hcp Ni (P63/mmc); PBE; energy relative to the face-centred cubic (fcc) structure: 27.11 meV/atom; ν (Hill average): 0.327; longitudinal acoustic velocity (polycrystalline average): 5.771 km/s; isotropic aggregate VS: 2.924 km/s; Debye temperature from elastic constants: 440.1 K; vs expt.: Ni (Fm-3m): longitudinal speed of sound = 5850 m/s, or 5.85 km/s, transverse speed of sound = 3 km/s (isotropic); Ni (fcc, Fm-3m): Poisson's ratio = 0.31 (298 K); Ni (phase not stated): Debye temperature = 456 K (1 to 19 K, calorimetric, low-temperature limit)
RuGe2 (Cmce, #64), (001)-plane biaxial strain: +2%; SCAN; electronic DOS in a window of about ±0.4 eV centered on the Fermi energy: 0.551 states/eV per atom
AuBiSe2 (P3m1, #156), at 8 GPa; PBEsol; average volume per atom: 21.7 Å³ per atom
cubic CsPbBr3 (Pm-3m), at 0.5 GPa; LDA; calculated direct band gap: 1.542 eV
Zn2SnSiO6 (R3), +1% biaxial strain in the (11-20) plane; HSE06@PBE; calculated direct band gap: 3.881 eV
Pt3NiGeSi3 (Pm, #6); PET-OMat-S (machine-learned potential); lowest q = 0 optical phonon frequency ν_opt (minus sign if imaginary): 44.04 cm⁻¹
LS2 (Ccc2, #37); PBE; calculated direct band gap: 5.295 eV
TiNbO4 (I-4m2, #119), (001)-plane biaxial strain: +2.4%; PBEsol; strain component in the direction normal to (001): -4.011 %
1T-platinum(IV) selenide (P-3m1, #164); PBE+D3(BJ) (remark: without LO-TO splitting); top zone-centre optical mode: 216 cm⁻¹
GaAl2N3 (Cm), Cm order with 44% unlike pairs; HSE06@PBE; calculated direct band gap: 4.476 eV; vs expt.: GaAl2N3 (alloy, P63mc): band gap = 4.87 eV (film, optical transmittance and reflectance)
MnFeNi6 (P4/mmm, #123), (110)-plane biaxial strain: -1.2%; PW91; electronic DOS in a window of about ±0.2 eV centered on the Fermi energy: 0.802 states/eV per atom; spin polarization near the Fermi level: -32.18 %; largest atomic spin magnetic moment: 3.265 μ_B
GeSi11 (Pmm2, #25); MACE-MPA-0 (machine-learned potential); isotropic shear modulus μ (Hill approximation): 48.17 GPa; E_VRH: 121.5 GPa; ν (Hill average): 0.261; empirical-model Hv: 7.274 GPa; longitudinal acoustic velocity (polycrystalline average): 7.632 km/s; isotropic aggregate VS: 4.341 km/s